With HSE06@PBE, we obtain for GaAl5Sb6 (space group Pm) (+2.25% shear strain between [010] and [100]) a calculated band gap of 1.38 eV.
Calculations on NbTaK2O6 (space group Fm-3m, cubic) ((001) in-plane biaxial strain of -2.4%) with AM05 yield a calculated Eg (direct) of 1.802 eV.
With revTPSS, we obtain for RuRh (space group R-3m) (-1.5% biaxial strain in the (11-20) plane) a volume per atom of 13.3 A^3/atom.
Calculations on PtZnO3 (space group Cmcm, orthorhombic) with RPBE yield a conduction-band effective mass of 1.02 mₑ.
With DFT-PBEsol, we obtain for Ag3In3SnSb (space group Pmm2) (+1.2% uniaxial strain along [010]) a maximum distance from Ag to its first-shell neighbors of 3.145 Å and an average strain perpendicular to the loading direction of -0.404 %.
With DFT-PBE, we obtain for a free-standing 2D crystal of ZrHf2Se6 (+3% in-plane biaxial strain) a conduction-band effective mass of 0.39 mₑ.
With HSE06@PBE, we obtain for LuCsC2O6 (space group C2/c, monoclinic) (under 5 GPa) a calculated band gap of 6.64 eV.
With SevenNet-0 (machine-learned potential), we obtain for BiSc2InN4 (space group P4/mmm) (remark: without LO-TO splitting) a maximum zone-center phonon frequency (no LO-TO splitting) of 377 1/cm.
With DFT-r2SCAN, we obtain for WNbS2Se2 (space group P-6m2, hexagonal) a near-Fermi-level density of states (DOS, window half-width ≈ 0.2 eV) of 0.428 states/eV per atom.
Measurements on Ta3Sn (Pm-3n) find a volume of 18.36 Å³/atom (diffraction). With DFT-PBEsol, we obtain for Ta3Sn (space group P63/mmc) a volume per atom of 18.4 A^3/atom.
Calculations on Pb2ScSbO6 (space group P4/mmm, tetragonal) ((100) in-plane biaxial strain of +1.2%) with DFT-r2SCAN yield a unit cell dimension c of 4.121 Å, a density of 8.280 g cm⁻³, an avg. NN distance rNN of 2.160 Å, a minimum first-shell coordination distance d_min of Sc of 2.061 Å, a maximum distance from Sc to its first-shell neighbors of 2.111 Å and a lattice strain perpendicular to the (100) planes of -0.883 %.
With PET-OMAD-S (machine-learned potential), we obtain for MgGeN2 (space group R3m, rhombohedral) an elastic tensor component C44 of 49.65 GPa.
With DFT-r2SCAN, we obtain for TaSiC2 (space group R3m, rhombohedral) (uniaxial [1-100] strain of -2.4%) a volume per atom of 12.1 A^3/atom.
Calculations on Hf3C2N (space group C2/m, monoclinic) ((010) in-plane biaxial strain of +1.5%) with DFT-PBEsol yield a calculated band gap of 0.00 eV.
Calculations on VW3Ta2C6 (space group Cm, monoclinic) ((010) in-plane biaxial strain of -2%) with DFT-r2SCAN yield an a of 5.780 Å, a unit-cell parameter b of 5.693 Å, a unit cell dimension c of 7.645 Å, a density of 13.94 g cm⁻³, an avg. NN distance rNN of 2.171 Å and a minimum first-shell coordination distance d_min of V of 2.137 Å.
With DFT (LDA), we obtain for InN (space group P6_3/mmc, hexagonal) a ΔE relative to the WZ phase of 349.0 meV per atom.
Calculations on RuBi2LaO6 (space group R3, rhombohedral) with DFT-PBEsol (remark: doubtful: it includes the strain energy of another functional's geometry) yield an enthalpy of formation of -1.45 eV atom⁻¹.
Calculations on Hf2ZrTiS8 (space group P-42m) with DFT-PBE (remark: doubtful: it includes the strain energy of another functional's geometry) yield an enthalpy of formation of -1.24 eV atom⁻¹.
With SevenNet-0 (machine-learned potential), we obtain for Sc2RbCsSe4 (space group C2/m, monoclinic) (uniaxial [001] strain of -1.5%) a strain energy of 0.993 meV per atom and an applied uniaxial stress (σ > 0 for tension) of -0.722 GPa.
Calculations on SnHf2SiO8 (space group I-4m2, tetragonal) with DFT-PBEsol yield a lowest Γ-point phonon frequency excluding acoustic modes (imaginary reported as negative) of 48.00 1/cm.
With DFT-PBE, we obtain for AuPt (space group P4/mmm, tetragonal) (biaxially strained by +1% in the (110) plane, cell otherwise fixed) (remark: without LO-TO splitting) a maximum zone-center phonon frequency (no LO-TO splitting) of 149 1/cm.
With mBJ, we obtain for Zr2SrBaO6 (space group Cmcm, orthorhombic) ((001) in-plane biaxial strain of +0.8%) (remark: doubtful) a directional harmonic mean hole mass ⟨1/mh*⟩⁻¹ of 4.180 mₑ.
Experiment gives Au (Fm-3m) a volume of 16.96 Å³/atom (diffraction). Calculations on Au (space group Fm-3m, cubic) with DFT-PBE yield a volume per atom of 17.9 A^3/atom.
In the lab, unstrained Na0.5Bi0.5TiO3 (alloy, R3c) shows an optical gap of 3.03 eV (ceramic, direct-gap Tauc extrapolation, UV-visible Tauc plot). With DFT-HSE06, we obtain for Ti2BiNaO6 (space group R3, rhombohedral) (uniaxial [0001] strain of -0.8%) a calculated band gap of 3.99 eV.